Ca2CdSb2 (Pnma): theory against experiment

Volume
- calculated, DFT (PBEsol): 28.48 Å³/atom
- calculated, SevenNet-0 (machine-learned potential): 29.95 Å³/atom
- calculated, HSE06+D3: 27.58 Å³/atom
- calculated, r²SCAN+rVV10: 29.28 Å³/atom
- calculated, DFT (PBE): 30.25 Å³/atom
- calculated, HSE06 hybrid DFT: 30.05 Å³/atom
- calculated, SevenNet-l3i5+D3(BJ) (machine-learned potential): 28.18 Å³/atom
- calculated, r2SCAN meta-GGA: 29.99 Å³/atom
- measured: 29.25 Å³/atom (120 K, diffraction)